Q: What does DFT (r2SCAN) give for MgPd2Cu (space group Fm-3m, #225)?
A: The lowest zone-center optical phonon frequency (negative if imaginary) is 144.2 1/cm.

Q: What does hybrid DFT (HSE06) give for Mg2Y3Ag (space group P4/mmm, #123) (remark: without LO-TO splitting)?
A: The ω_max(Γ) is 226 1/cm.

Task: estimate the PET-OMAD-S (machine-learned potential) result for Hg4CdSSe4 (space group Imm2, #44) (remark: without LO-TO splitting).
Answer: ω_max(Γ) 246 1/cm

Task: estimate the DFT (LDA) result for ScZrZn2 (space group Amm2, #38).
Answer: calculated energy gap 0.00 eV

Task: estimate the PET-MAD-S 1.6 (machine-learned potential) result for CsAgTe (space group P-6m2, #187).
Answer: lowest zone-center optical phonon frequency (negative if imaginary) 56.12 1/cm

Task: estimate the TASK result for CdHg2ZnS4 (space group Cm) (-1% uniaxial strain along [100]).
Answer: calculated smallest direct gap 1.463 eV

Task: estimate the SevenNet-0 (machine-learned potential) result for Mn2PtPd (space group P4/mmm) (remark: not the ground state).
Answer: formation energy from the elements -0.27 eV atom⁻¹

Task: estimate the DFT-PBEsol result for SbScO3 (space group R3m, #160).
Answer: average electron effective mass 0.59 m0

Q: What does SevenNet-0 (machine-learned potential) give for CaMgSi2N4 (space group I-4, #82)?
A: The lowest zone-center optical phonon frequency (negative if imaginary) is 172.9 1/cm.

Task: estimate the DFT (LDA) result for Mg5Pt3 (space group Cmmm, #65).
Answer: DOS near E_F (about ±0.2 eV) 0.307 states/eV per atom

Task: estimate the DFT (r2SCAN) result for GeSiC (space group P3m1, #156).
Answer: cell parameter a 3.340 Å, cell parameter along the c axis 8.686 Å, mass density 4.461 g/cc, avg. NN distance r_NN 1.965 Å, shortest Si–neighbor distance in the first coordination shell 1.898 Å and longest Si–X distance (X = first-shell neighbor) 2.008 Å

Q: What does HSEsol give for ZrNiAgAl (space group P-6m2)?
A: The DOS near E_F (about ±0.2 eV) is 0.428 states/eV per atom.

Q: What does HISS give for YGaO3 (space group R-3c, #167) (fixed LaGaO3 cell)?
A: The calculated smallest direct gap is 6.330 eV.

Task: estimate the DFT (r2SCAN) result for TaAl2W3 (space group P4/mmm, #123) (remark: without LO-TO splitting).
Answer: ω_max(Γ) 358 1/cm

Q: What does RPA@r²SCAN give for TiB3N4 (space group Pm, #6)?
A: The formation energy from the elements is -0.97 eV atom⁻¹.

Task: estimate the DFT (r2SCAN) result for Al3PAs2 (space group P3m1, #156) (remark: without LO-TO splitting).
Answer: ω_max(Γ) 435 1/cm

Q: What does WC give for TaMoRu4Rh2 (space group P4/mmm, #123)?
A: The DOS near E_F (about ±0.2 eV) is 0.881 states/eV per atom.

In experiments on unstrained WS2 (R3m), the volume is 17.74 Å³/atom (diffraction).
Task: estimate the r²SCAN+D3(BJ) result for 3R-tungsten(IV) sulfide (space group R3m, #160) (uniaxial strain ε = -2.4% along [1-100]).
Answer: mean atomic volume 17.7 A^3/atom

Q: What does N12 give for Al3B2P4Sb (space group R3m, #160)?
A: The formation energy from the elements is -0.04 eV atom⁻¹.

Task: estimate the PET-OMAD-S (machine-learned potential) result for SrCa4CdTe6 (space group C2/m, #12).
Answer: lowest zone-center optical phonon frequency (negative if imaginary) 51.80 1/cm

Q: What does HSE06+D3(BJ) give for ZrS2 (space group R-3m) (at 1.5 GPa)?
A: The calculated smallest direct gap is 2.157 eV.

Task: estimate the PBEsol0 result for BaYCuSe3 (space group Cmcm, #63).
Answer: lowest zone-center optical phonon frequency (negative if imaginary) 50.58 1/cm

Task: estimate the hybrid DFT (HSE06) result for Ta3SnPb2Se6 (space group P-62m, #189).
Answer: formation energy from the elements -0.74 eV atom⁻¹

Q: What does hybrid DFT (HSE06) give for Sr2ScNbO6 (space group R-3, #148)?
A: The calculated energy gap is 4.63 eV.